Simulation summary

GeSi3O8 in P2/m, +2% biaxial strain in the (001) plane; PBE; theoretical Eg (direct): 3.153 eV
La2FeCoSi2 in P-4m2, -1.5% biaxial strain parallel to (001); PET-OMat-S (machine-learned potential); energy relative to the unstrained structure: 6.369 meV per atom; mean in-plane stress (negative in compression): -3.509 GPa
NaScMn4As4 in C2/m, -1% biaxial strain parallel to (010); PBEsol; lattice parameter along the a axis: 11.24 Å; b-axis length: 3.884 Å; c-axis length: 7.477 Å; ρ: 6.338 g/cm3; mean nearest-neighbour (NN) spacing: 2.459 Å; shortest center-to-vertex distance in the As coordination polyhedron: 2.328 Å
TiGeO4 in F-43m; B3PW91; theoretical energy band gap: 6.27 eV
InCu7O4 in P2/m; PBEsol; E_f: -0.40 eV/atom
Ba2ZrSnO6 in Fm-3m, +1.2% shear strain between [001] and [110]; r2SCAN (remark: doubtful); orientationally averaged effective hole mass (harmonic average): 1.230 m_0
Fe3CoB4 in Imm2; revPBE; magnetization M: 0.56 μB/atom
Ba2SnPbO6 in P4/mmm; MACE-MPA-0 (machine-learned potential); VRH shear modulus G: 66.91 GPa; polycrystalline Young's modulus (Hill): 168.6 GPa; C11: 204.9 GPa; C12: 80.84 GPa; C13: 66.27 GPa; C33: 217.0 GPa
4H-silicon carbide, -0.5% uniaxial strain parallel to [0001]; Vashishta (force field); volume: 10.3 A^3/atom [experiment: unstrained SiC (R3m): volume = 10.36 Å³/atom (diffraction)]
Zr2CN in P4/mmm, using the Ti2CN cell parameters; PBE; density of states within about 0.2 eV of the Fermi energy: 0.219 states/eV per atom; mean Fermi velocity ⟨vF⟩: 8.405 10⁵ m/s
Cd3SeTe2 in I-4m2, under an applied pressure of 3 GPa; PBEsol; lattice parameter along the a axis: 4.426 Å; c-axis length: 18.57 Å; ρ: 6.129 g/cm3; mean nearest-neighbour (NN) spacing: 2.681 Å; shortest center-to-vertex distance in the Te coordination polyhedron: 2.744 Å; maximum first-shell Te–neighbour separation r_max: 2.745 Å
MoSTe in R3m; rev-vdW-DF2; volume: 21.6 A^3/atom